| Crystal | Symmetry | System | Method | Remark | Result | experiment |
|---|---|---|---|---|---|---|
| α-cristobalite germanium dioxide | P41212 | - | r2SCAN | - | a-axis lattice constant 4.983 Å; unit-cell parameter c 7.114 Å; theoretical density 3.935 g/cm³; average nearest-neighbor distance 1.744 Å | a = 4.99, c = 7.06 Å (α-cristobalite type); GeO2 (phase not stated): density = 4.228 g/cm³ (given as specific gravity) |
| ScIn3Se6 | R3 | - | WC | doubtful: it includes the strain energy of another functional's geometry | enthalpy of formation -0.76 eV/atom | - |
| Al2SbAs | P4/mmm | -1.2% uniaxial strain along [110] | r2SCAN | - | mean transverse strain ε_trans 0.299 % | - |
| Al2S3 | Cc | - | PBEsol | - | average ε∞ 5.173; static refractive index n(0) averaged over directions 2.274 | - |
| PtAuIn2 | P-3m1 | - | PBEsol | - | lowest optical phonon frequency at Γ (imaginary shown as negative) 84.15 cm^-1; e-ph resistivity at 300 K (I ∥ ab) 5.695 μΩ-cm; phonon-induced electrical resistivity in the c direction at 300 K 14.32 μΩ-cm; electron-phonon coupling parameter 0.357; electron MFP at 300 K 15.70 nm | - |
| Ag2ZnGeTe4 | I-42m | - | LDA | - | mean atomic volume 28.9 Å³/atom | - |
| HfTiSe4 | C2/c | - | rVV10 | - | DOS within ~0.4 eV of EF 0.307 states/eV per atom; GH 22.40 GPa; VRH Young's modulus 55.74 GPa; maximum zone-centre phonon frequency ω_max of the modelled cell 254.6 cm^-1; isotropic Poisson ratio (VRH) 0.244 | - |
| NbCoSi | P-62m | - | HLE17 | doubtful: the average over energy may be far from the value at the Fermi level itself, and can even change the other way | DOS within ~0.2 eV of EF 0.844 states/eV per atom | - |
| silver metagermanate (Ag2GeO3) | P212121 | - | HSE06 | - | enthalpy of formation -0.88 eV/atom | - |
| Pt3P2 | P-4m2 | on the lattice of Rh3P2 | HSE06 | - | theoretical bandgap 0.00 eV | - |
| LiSrCuF6 | P312 | +1.5% uniaxial strain along [1-100] | HSE06 | - | theoretical bandgap 4.18 eV | - |
| GaAlNP | Pmn21 | - | PBEsol | - | enthalpy of formation -0.47 eV/atom | - |
| CrNb2CN2 | Immm | +1.5% biaxial strain in the (010) plane | HSE06 | - | theoretical bandgap 0.00 eV | - |
| BaSrW2O8 | I-4 | - | CHGNet 0.3.0 (machine-learned potential) | - | bulk modulus K 54 GPa | - |
| Au4SnSiBi4 | Pm | +1.5% biaxial strain in the (001) plane | PBEsol | - | maximum distance from Si to its first-shell neighbors 2.510 Å; strain component in the direction normal to (001) -2.125 % | - |
| Y2Se2Te | P-3m1 | - | r2SCAN | - | lowest optical phonon frequency at Γ (imaginary shown as negative) 73.16 cm^-1 | - |
| HfZr2VN4 | Pmmm | - | GAM | - | net spin moment 0.25 μB per atom | - |
| Ti3VC2Si2 | P3m1 | - | MACE-MPA-0 (machine-learned potential) | - | bulk modulus K 168 GPa | - |
| stannite Cu2ZnSiS4 | I-42m | - | vdW-DF2 | - | bulk modulus K 63 GPa | - |
| MgCuGa | I4mm | - | MACE-MPA-0 (machine-learned potential) | doubtful: it relaxed to a cell whose proportions differ from the given one's by over 8% | enthalpy of formation -0.11 eV/atom | - |
| ScCo2Sn | Fm-3m | +3% biaxial strain in the (001) plane, other dimensions held | r2SCAN | - | average nearest-neighbor distance 2.729 Å; shortest bond length from Sc to its first coordination sphere 2.729 Å; maximum distance from Sc to its first-shell neighbors 2.729 Å | - |
| Lu3ScC2Cl4 | Pm | - | HSE06+D3(BJ) | - | electron effective mass m* 0.53 m0 | - |
| Pd2CuSn | I4/mmm | - | MACE-MPA-0 (machine-learned potential) | - | lowest optical phonon frequency at Γ (imaginary shown as negative) 94.80 cm^-1 | - |
| Ca2AgGa | Fm-3m | - | r2SCAN+SOC | - | enthalpy of formation -0.37 eV/atom | - |
| Mg2Cd2HgTe5 | R3m | -3.6% biaxial strain in the (0001) plane | AM05 | - | mean atomic volume 33.3 Å³/atom | - |
| TaNbCo6Al4 | I4/mmm | -0.75% biaxial strain in the (001) plane | r2SCAN | - | mean atomic volume 12.0 Å³/atom | - |
| TiNbVBi | I4/mmm | +1% biaxial strain in the (100) plane | optB88-vdW | - | DOS within ~0.2 eV of EF 0.822 states/eV per atom | - |
| TaAg2Ga3 | P4mm | on the lattice of TaAg2Al3 | PBEsol | - | lowest optical phonon frequency at Γ (imaginary shown as negative) 24.16 cm^-1 | - |
| YVB4 | P6/mmm | - | LAK | - | DOS within ~0.2 eV of EF 0.211 states/eV per atom | - |
| K2TlInCl8 | I-4 | at 2 GPa | r2SCAN | - | theoretical bandgap 3.07 eV | - |
| blue gold (AuIn2) | - | - | r2SCAN-L | - | mean atomic volume 24.6 Å³/atom | volume = 22.91 Å³/atom (diffraction) |
| Hf2TaV3C4 | C2 | - | PBEsol | doubtful: it relaxed to a cell whose proportions differ from the given one's by over 8% | enthalpy of formation -0.70 eV/atom | - |